Calculated properties

1. Al6GaBP8 (P-42m, tetragonal), neutral V_P (next to 3 Al and 1 Ga), 32-site supercell, all Δμ = 0 relative to the elemental phases: MACE-MPA-0 (machine-learned potential) formation enthalpy 3.0 eV
2. Ga2ZrScGe2 (Amm2, orthorhombic), neutral V_Ga (site 1 of 2), 36-site supercell, all Δμ = 0 relative to the elemental phases: PBEsol formation enthalpy 1.0 eV
3. CaCu2SnSe4 (I-4), Co substituting for Cu (site 1 of 2), 1 in 8: PBEsol ΔE_sub 0.8 eV
4. zincblende GaAs, N_As, substitution level 1/16: PBEsol lattice constant a 5.586 angstrom, mean dopant–neighbour distance over the 4 closest atoms 2.043 angstrom, change in average atomic volume -4.005 %
5. zincblende AlP (1 1 0) surface (F-43m, cubic), 9.7-Å-thick slab: PBEsol calculated E_g (direct) 1.261 eV; vs measured: bulk AlP (F-43m): smallest direct gap = 3.62 eV (experimental value from Madelung's handbook)
6. NbTaC2 (R-3m, rhombohedral), neutral V_C, 28-atom supercell: PBE average nearest-neighbor outward relaxation at the defect site 0.102 angstrom, maximum displacement of a host atom from its unrelaxed position 0.109 angstrom
7. Pb2Si3Ge5 (I-4m2), P substituting for Ge (site 1 of 3), 10% P: r2SCAN electronic DOS in a window of about ±0.4 eV centered on the Fermi energy 0.180 states/eV per atom
8. tetradymite-type Bi2Se2Te, freestanding sheet, layer count 3: PBE+D3(BJ) ionization potential (IP) 5.5 eV
9. face-centered cubic Au (1 1 1) surface, 18.8-Å-thick slab: PBEsol electronic DOS in a window of about ±0.2 eV centered on the Fermi energy 0.294 states/eV per atom
10. SnCSi6 (11-20) surface (R3m, rhombohedral), 3.8-Å-thick slab: PBE EA 4.5 eV
11. Bi2Te3 (R-3m, rhombohedral), neutral V_Te (6-fold site), -2.25% biaxial (0001) strain, 35-atom supercell, Bi-rich conditions: PBEsol+D3(BJ) (remark: doubtful: it includes the strain energy of another functional's geometry) formation enthalpy 1.9 eV
12. C (R-3m, rhombohedral), freestanding sheet, layer count 3: r²SCAN+rVV10 energy of cleavage 0.4 J m-2
13. AlAgLi2 (F-43m, cubic), neutral V_Li (next to 4 Ag and 4 Li), 32-site supercell, all Δμ = 0 relative to the elemental phases: WC (remark: doubtful) formation enthalpy 1.4 eV
14. Ga2Al3As4Sb (Cm), Zn substituting for Ga (next to 1 As and 3 Sb), 1 in 6: PBE calculated ε(lowest unoccupied) − ε(highest occupied) 0.000 eV
15. ZnPd2Ti (1 1 0) surface (P4/mmm, tetragonal), 4.6-Å-thick slab: PBEsol surface energy σ 1.4 J m-2
16. Fe2LaCeSi2 (P4mm, tetragonal), Ba_La, substitution level 1/4: PBEsol electronic DOS in a window of about ±0.4 eV centered on the Fermi energy 1.389 states/eV per atom